TiCr2Te2Se2 (Cm) by PBEsol => volume 21.0 Å^3/atom
G-phase Al12Mn, (001) biaxial strain, ε = -0.75% by MACE-MPA-0 (machine-learned potential) => volume 15.6 Å^3/atom
Al2Hf5N3 (R-3m) by PET-MAD-S 1.6 (machine-learned potential) => volume 14.8 Å^3/atom
C6H4ClN3 (P-1), at 0.5 GPa by PET-OMAD-S+D3(BJ) (machine-learned potential) => volume 9.8 Å^3/atom [lab value: C6H4ClN3 (P-1) at ambient pressure: volume 10.63 Å³/atom (100 K, diffraction)]
Ti6C5S (C2/m) by PBEsol => volume 10.7 Å^3/atom
ScBN2 (R3m) by SCAN => volume 10.0 Å^3/atom
C4H12Br6O4Ta2 (P-1), at 1 GPa by rVV10 => volume 13.8 Å^3/atom [lab value: C4H12Br6O4Ta2 (P-1) at ambient pressure: volume 14.38 Å³/atom (100 K, diffraction)]
InGa6Sb7 (R3m) by PET-OMat-S (machine-learned potential) => volume 30.9 Å^3/atom
TaHfGe (P4/nmm) by OFR2 => volume 17.9 Å^3/atom
In7Te (Fm-3m) by PBEsol => volume 26.7 Å^3/atom
TaSr6O8 (Fm-3m), (001) biaxial strain, ε = -1% by MS-PBEl => volume 18.0 Å^3/atom
Ti2N2S (Cmc2_1) by PBEsol => volume 17.7 Å^3/atom
Li8AuCu (I4_1/a), (001) biaxial strain, ε = -1% by CHGNet 0.3.0 (machine-learned potential) => volume 16.0 Å^3/atom
Cu3AgRu2 (Amm2), +3% axial strain in the [001] direction by r2SCAN => volume 13.5 Å^3/atom
Mo2V2STe7 (P3m1) by rev-vdW-DF2 => volume 24.2 Å^3/atom
MnMoTa (Imma) by SevenNet-l3i5 (machine-learned potential) => volume 15.3 Å^3/atom